At the r2SCAN+D3(BJ) level, Ba3 Ca3 O18 Sr2 Ta4 (P-6, #174) shows an enthalpy of formation of -3.28 eV atom⁻¹.
At the PBEsol+D3(BJ) level, Bi1 Sb1 Se1 Te2 (P2/m, #10) shows an excess enthalpy over a mechanical mixture of R-3m Sb2SeTe2 and R-3m Bi2SeTe2 of 2.324 meV/atom.
According to WC, Cd1 Hg3 S2 Te2 (Amm2, #38) (remark: doubtful: it includes the strain energy of another functional's geometry) has an enthalpy of formation of -0.20 eV atom⁻¹.
At the PBEsol level, ordered AlP0.5Sb0.5 (P3m1, #156) (uniaxial [11-20] strain of +1.5%) shows a total energy per atom referenced to zero strain of 1.555 meV/atom and a uniaxial normal stress (compression negative) of 1.362 GPa.
At the rVV10 level, boron tribromide (P63/m, #176) (at p = 1 GPa) shows a computed band gap of 3.30 eV.
At the PBEsol level, Al1 Ca1 Nb1 O6 Sr1 (F-43m, #216) shows a bulk modulus of 182 GPa.
At the rVV10 level, Ti2Sn3S7Se3 (P3m1) shows an a-axis lattice constant of 3.679 Å, a c of 29.54 Å, a crystallographic density Dx of 4.380 g/cm^3, a mean distance to the closest neighbouring atom of 2.581 Å, a shortest center-to-vertex distance in the S coordination polyhedron of 2.466 Å and a maximum first-shell S–neighbour separation r_max of 2.610 Å.
According to PBEsol, potassium tetrachlorozincate (I4/mmm, #139) has an enthalpy of formation of -1.64 eV atom⁻¹.
In the lab, Ga0.2In0.8P (alloy, F-43m) shows a band gap of 1.54 eV (single crystal, 300 K, direct, absorption). According to r2SCAN+rVV10, In4GaP5 (Imm2) has a computed direct gap Eg,dir of 1.117 eV.
At the r2SCAN level, ScHfRuCo (F-43m) shows an a-axis lattice constant of 6.335 Å, a crystallographic density Dx of 10.02 g/cm^3 and a mean distance to the closest neighbouring atom of 2.743 Å.
According to PET-OMat-S (machine-learned potential), Nb3Pd2 (I4/mmm) (+3% biaxial strain in the (001) plane) (remark: without LO-TO splitting) has a highest-frequency Γ mode without LO–TO splitting of 212 cm^-1.
According to r2SCAN, As1 B1 O3 Sr3 (P63/mmc, #194) has a cell volume per atom of 19.7 Å³/atom.
At the r2SCAN50+SOC level, As1 N4 P1 Sr1 (Cc, #9) (using the CaAsPN4 cell parameters) shows a computed band gap of 7.86 eV.
According to PET-MAD-S 1.6 (machine-learned potential), SrRu2O6 (P-31m) (+0.8% biaxial strain in the (10-10) plane) has a lowest optical-branch frequency at the BZ center (negative for an imaginary mode) of 110.5 cm^-1.
In the lab, unstrained ZnTe (zincblende, F-43m) shows a band gap of 2.3 eV. According to GW (G₀W₀@PBEsol), ZnTe (F-43m) (+4.5% shear strain between [110] and [001]) has a computed band gap of 1.96 eV.
According to r2SCAN+rVV10, Mo2 Se5 Te3 Ti2 (P3m1, #156) has a density of states within about 0.4 eV of the Fermi energy of 0.310 states/eV per atom.
At the r2SCAN level, Pb3 S5 Se1 Sn3 (Cm, #8) ((100) plane strained biaxially by -0.75%) shows a computed direct gap Eg,dir of 0.998 eV.
At the PET-OMat-S (machine-learned potential) level, Al1 Au3 (Imm2, #44) (remark: doubtful: it relaxed to a cell whose proportions differ from the given one's by over 8%) shows a lowest optical-branch frequency at the BZ center (negative for an imaginary mode) of 41.00 cm^-1.
According to r2SCAN, Mo1 O5 Si1 (C2/c, #15) has a cell volume per atom of 12.5 Å³/atom.
According to r2SCAN+SOC, Hf2 Nb1 Rh6 Zn3 (Immm, #71) (uniaxial [010] strain of -0.75%) has a density of states within about 0.4 eV of the Fermi energy of 0.417 states/eV per atom.
Measurements on unstrained SiO2 (P42/mnm) find an optical gap of 8.75 eV (single crystal, 290 K, optical absorption threshold). At the HISS level, silica (Ibam, #72) (-3.6% biaxial strain parallel to (010), zero out-of-plane strain) shows a computed direct gap Eg,dir of 8.992 eV.
According to r2SCAN, ordered Hg0.25Mg0.75S (R3m, #160) has a cell volume per atom of 23.5 Å³/atom.
According to PBEsol, In1 S4 Sb1 Zn1 (Imma, #74) has a VRH shear modulus G of 23.85 GPa, a VRH-averaged elastic modulus E of 64.37 GPa, a Poisson's ratio (Voigt–Reuss–Hill average) of 0.350, a polycrystalline longitudinal sound velocity of 4.734 km/s and a polycrystalline shear wave velocity of 2.276 km/s.
According to HISS, HfCoPt2 (P4/mmm) (remark: doubtful) has a cell volume per atom of 15.3 Å³/atom.
At the TPSS level, N2 V1 Zr1 (P-6, #174) (remark: doubtful: it includes the strain energy of another functional's geometry) shows an enthalpy of formation of -1.21 eV atom⁻¹.
At the MACE-MPA-0 (machine-learned potential) level, Mo1 Nb2 Zn1 (P4/mmm, #123) shows a C44 of 53.86 GPa, a Poisson's ratio (Voigt–Reuss–Hill average) of 0.335, a polycrystalline longitudinal sound velocity of 5.408 km/s, a polycrystalline shear wave velocity of 2.695 km/s and a Debye temperature from elastic wave velocities of 353.4 K.
At the PBEsol level, Ga2 Mg3 Rh1 (Immm, #71) (uniaxial [100] strain of +1%) (remark: without LO-TO splitting) shows a highest-frequency Γ mode without LO–TO splitting of 299 cm^-1.
At the HSE03 level, Al1 In1 N4 Sc2 (R-3m, #166) shows a computed direct gap Eg,dir of 3.177 eV.
At the PBEsol level, Al1 Au2 Ga1 O4 (P-6m2, #187) shows an enthalpy of formation of -1.57 eV atom⁻¹.
At the HSE06 level, RbTlSn2Cl6 (R3) shows a lowest optical-branch frequency at the BZ center (negative for an imaginary mode) of 34.48 cm^-1.
At the PBEsol level, ordered Cd0.25Zn0.75Se (P-4m2, #115) ((110) plane strained biaxially by -0.75%) (remark: without LO-TO splitting) shows a highest-frequency Γ mode without LO–TO splitting of 230 cm^-1.
At the PBEsol level, Cs2 H5 K1 O1 Zr1 (I4mm, #107) (remark: without LO-TO splitting) shows a highest-frequency Γ mode without LO–TO splitting of 1444 cm^-1.